Simulation summary

Calculations on Cl7FrPu2 in Cmmm, No. 65 with r2SCAN+U yield a Pu 6d orbital occupancy per atom of 1.8, a Pu 5f orbital occupancy per atom of 5.2, a Pu 5f-band center vs. VBM (occupied states) of -0.57 eV, a Cl 3p orbital occupancy per atom of 5.4 and a Cl 3p-band center vs. VBM (occupied states) of -2.57 eV.

Calculations on Cu2Pt9Ta in P4/mmm, No. 123 with r2SCAN yield an absorption cross section per unit volume of a small sphere in water from 400 to 700 nm of 11 μm²/μm³ and an absorption cross section per unit volume of a small sphere in water from 700 to 1350 nm of 3.6 μm²/μm³.

Calculations on CsAcMo2O7 in P4/mmm with r2SCAN+U yield a closest Mo–O contact distance of 1.73 Å, a closest Ac–O contact distance of 2.70 Å and a closest Cs–O contact distance of 3.19 Å.

With r2SCAN, we obtain for CuHf4In in P4/mmm, No. 123 a shear modulus G of 60.9 GPa, a Young modulus of 155 GPa, a Poisson's ratio of 0.27, a mass per unit volume of 12.2 g/cm^3, a hydrostatic bulk modulus of 113 GPa and a universal anisotropy factor A_U of 0.60.

With r2SCAN, we obtain for ScAg4 in I4/mmm a V/N of 18.2 Å³ per atom. Measurements on ScAg4 (I4/m) find a volume of 17.58 Å³/atom (diffraction).

Calculations on the 121Sb Mössbauer spectrum of La2ZnSb in Amm2 with r2SCAN+rVV10 yield an isomeric shift of Sb referred to InSb of 1.34 mm/s, an e²qQ for Sb of 3.54 mm/s, an EFG V_zz (Sb) of -8.08 ×10²¹ V/m² and an EFG asymmetry parameter η at the Sb site of 0.20.

With r2SCAN, we obtain for YTaIr in Imma a bulk resistivity times mean free path along the axis where the product is largest of 15.9 ×10⁻¹⁶ Ω m².

With r2SCAN, we obtain for Au4Mn in I4/mmm, No. 139 a V/N of 17.1 Å³ per atom.

Calculations on C2GaSbV4 in P-6m2, No. 187 with r2SCAN yield a ΔH_f of -0.42 eV/atom.

With r2SCAN, we obtain for Ga2Mg3Pt3 in P63/mcm, No. 193 a bandgap calculated with spin–orbit coupling (SOC) of 0.00 eV.

Calculations on HfNi5Pt6 in Cmmm, No. 65 with r2SCAN yield an avg. Bader vol. (Hf) of 11.1 Å^3, an avg. Bader vol. (Ni) of 10.4 Å^3 and an avg. Bader vol. (Pt) of 17.1 Å^3.

With r2SCAN+rVV10, we obtain for C9H10HoN3O9 in P-1, No. 2 a C24 of -2.3 GPa, a C25 of -2.5 GPa, a C26 of 15.1 GPa, a C34 of 0.3 GPa, a C35 of -5.3 GPa and a C36 of 6.6 GPa.